Computed values

With PET-OMat-S (machine-learned potential), we obtain for ZrSbH3 (Cmcm) a volume of 12.0 Å³/atom.

Calculations on Al3As2Sb (I-4m2) (Imm2 order) with r²SCAN yield an energy relative to the I-4m2 order of 0.000 meV/atom.

With r²SCAN, we obtain for Ta2W3CN4 (P-6m2) (-1% biaxial strain in the (11-20) plane) a volume of 10.5 Å³/atom.

With GGA-PBEsol, we obtain for rhombohedral bismuth ferrite (R3c) (+2.4% biaxial strain in the (0001) plane) a strain normal to the (0001) plane of -1.885 %.

With GGA-PBEsol, we obtain for alpha-cristobalite silica (at 1.5 GPa) a volume of 13.5 Å³/atom. Experimentally, SiO2 (P41212) at ambient pressure has a volume of 14.27 Å³/atom (diffraction).

Calculations on Zr4AlN3 (P6_3/mmc) with PET-MAD-S 1.6 (machine-learned potential) yield an elastic constant C44 of 130.3 GPa.

With GGA-PBEsol, we obtain for Ca3CdO4 (Cmmm) (-0.5% uniaxial strain along [100]) a longest distance from Ca to its first shell of neighbours of 2.381 Å and a mean transverse strain of 0.131 %.

With GGA-PBE, we obtain for La2ScFeO6 (P4/mmm) (at 6 GPa) a change in volume of -3.379 %.

Calculations on Zr3NbC4 (R-3m) (-1.2% uniaxial strain along [1-100]) with GGA-PBE yield a volume of 12.5 Å³/atom.

Calculations on Zr5Nb (Pmmm) with optB88-vdW yield a formation energy of 0.10 eV/atom.

Calculations on Cu3Co (P4/mmm) with vdW-DF-C09 yield a density of states within about 0.2 eV of the Fermi level of 0.872 states/eV per atom, a mean Fermi velocity of 2.963 10⁵ m/s, a spin polarisation near the Fermi level of -62.87 % and a largest spin moment on one atom of 1.334 μB.

With AM05, we obtain for matlockite PbFCl (at 4 GPa) an electron effective mass of 0.40 m_e.

Calculations on Mg3PbF8 (Cmmm) with PBE+D3 yield a calculated smallest direct gap of 3.807 eV.

With r²SCAN, we obtain for Ba2ZnN2 (I4/mmm) (-3% biaxial strain in the (100) plane) a hole mass (harmonic mean over directions) of 0.727 m_e.

With DFT-LDA, we obtain for cesium sodium bismuth chloride (P4/mmm) (at 8 GPa) a hole mass (harmonic mean over directions) of 0.487 m_e.

With GGA-PBEsol, we obtain for TlIn2P3 (P3m1) (+1.5% uniaxial strain along [1-100]) (remark: without LO-TO splitting) a highest zone-center phonon of 320 cm-1.

With r²SCAN, we obtain for AgWO3 (Pm-3m) a formation energy of -1.60 eV/atom.

With GGA-PBE, we obtain for Cd6Te5Se (P31m) an electron effective mass of 0.05 m_e.

Calculations on TaSiC2 (P3m1) with PET-MAD-S 1.6 (machine-learned potential) yield an elastic constant C44 of 71.76 GPa, a Poisson's ratio (Hill average) of 0.303, a longitudinal speed of sound in a polycrystal of 6.543 km/s, a transverse speed of sound in a polycrystal of 3.476 km/s and an elastic Debye temperature of 500.9 K.

Calculations on dimanganese antimonide (P-62m) with LAK yield a density of states within about 0.2 eV of the Fermi level of 0.431 states/eV per atom, a spin polarisation near the Fermi level of -3.91 % and a largest spin moment on one atom of 3.697 μB. In the lab, Mn2Sb (Cu2Sb type) shows an ordered moment of 3.87 μB (for Mn, Mn II site, antiparallel to Mn I, neutron diffraction).

With optB88-vdW, we obtain for niobium phosphide (I4_1md) (-1.5% uniaxial strain along [001]) (remark: without LO-TO splitting) a highest zone-center phonon of 382 cm-1. Experiment gives unstrained NbP (I41md) a highest zone-centre phonon of 391 cm⁻¹ (single crystal, Raman at room temperature).

With r²SCAN, we obtain for Fe2IrPd (P4/mmm) (+1.6% biaxial strain in the (001) plane, other dimensions held) a magnetic moment of 0.00 μB/atom.

Calculations on Sb2FeGaO6 (R3) with PET-OMat-S (machine-learned potential) yield an elastic constant C11 of 163.4 GPa, an elastic constant C12 of 77.37 GPa, an elastic constant C13 of 0.78 GPa, an elastic constant C33 of 101.1 GPa and an elastic constant C44 of 6.60 GPa.

With GW (G0W0 from PBE), we obtain for Sc2InAlN4 (P3m1) a calculated smallest direct gap of 2.579 eV.

Calculations on ordered Sn0.25Ge0.75 (P-3m1) (+3% biaxial strain in the (0001) plane) with PET-OMAD-S (machine-learned potential) yield a volume of 26.8 Å³/atom.

Calculations on GeBi2Te4 (R-3m) (+2% biaxial strain in the (0001) plane, other dimensions held) with GFN1-xTB (tight binding) yield an energy relative to the unstrained cell of 8.671 meV/atom and a mean in-plane stress, positive in tension of 2.220 GPa.

Calculations on ε-indium monoselenide (+1% biaxial strain in the (0001) plane) with PBE+D3(BJ) yield a lowest optical phonon at the zone centre (negative if imaginary) of 20.55 cm⁻¹.

With r²SCAN+rVV10, we obtain for a two-dimensional crystal of lithium tetrachloroaluminate an electron affinity of 2.67 eV.

With GGA-PBEsol, we obtain for B2 MgAg (Pm-3m) (at 4 GPa) a volume of 16.8 Å³/atom. As measured, MgAg (Pm-3m) at ambient pressure has a volume of 18.00 Å³/atom (diffraction).

Calculations on a two-dimensional crystal of tin diselenide (+3% biaxial strain in its plane) with GGA-PBEsol (remark: doubtful) yield a hole mass (harmonic mean over directions) of 0.362 m_e.

With SevenNet-0 (machine-learned potential), we obtain for TiSnGe2O8 (Cmmm) a volume of 10.7 Å³/atom.

Calculations on Ga2Al2N3As (Cm) (+3% biaxial strain in the (010) plane) with DFT-LDA yield a volume of 13.5 Å³/atom.